Task: estimate the DD-r2SCANH result for tetragonal GeMgS4Zn (I-4).
Answer: calculated smallest direct gap 4.184 eV

Q: What does N12 give for VFeCoGa (F-43m)?
A: The volume is 11.4 Å³/atom.

Q: What does DFT-PBEsol give for hexagonal O6SiSrTe (P-6c2)?
A: The elastic Debye temperature is 482.4 K.

Q: What does DFT-PBEsol give for tetragonal MgO (P42/mnm) (remark: without LO-TO splitting)?
A: The highest zone-center phonon is 603 cm-1.
In experiments on MgO (rocksalt, Fm-3m), the highest zone-centre phonon is 401 cm⁻¹ (powder, IR absorption).

Q: What does hybrid DFT (HSE06) give for NiLa3O (Pm-3m)?
A: The density of states within about 0.2 eV of the Fermi level is 0.908 states/eV per atom.

Q: What does r2SCAN+SOC give for AgCu2Sn4 (R-3m)?
A: The formation energy is 0.07 eV/atom.

Q: What does hybrid DFT (HSE06) give for alpha-SSn (Pnma)?
A: The calculated smallest direct gap is 1.692 eV.
Experiment gives it a smallest direct gap of 1.3 eV (orthorhombic).

Q: What does MACE-MPA-0 (machine-learned potential) give for orthorhombic Ag2CaS4Si (I222)?
A: The volume is 21.3 Å³/atom.

Q: What does DFT (r2SCAN) give for rhombohedral O6SiSnZn2 (R3) (+1.2% (11-20) biaxial strain)?
A: The lattice constant c is 13.41 Å, the density is 6.242 g/cm³, the mean distance to the nearest neighbour is 1.865 Å, the shortest distance from O to its first shell of neighbours is 1.784 Å, the longest distance from O to its first shell of neighbours is 2.045 Å and the strain normal to the (11-20) plane is -0.926 %.

Q: What does DFT (r2SCAN) give for tetragonal PSi (I4mm) (cell parameters taken from GeP)?
A: The resistivity at 300 K is 10.6 μΩ cm.

Q: What does rev-vdW-DF2 give for HfNi5 (Cmmm) (+3% biaxial strain in the (100) plane, other dimensions held) (remark: doubtful: the average over energy may be far from the value at the Fermi level itself, and can even change the other way)?
A: The density of states within about 0.2 eV of the Fermi level is 1.089 states/eV per atom.

Task: estimate the DFT-PBEsol result for GaAlB2As4 (Cm).
Answer: volume 17.7 Å³/atom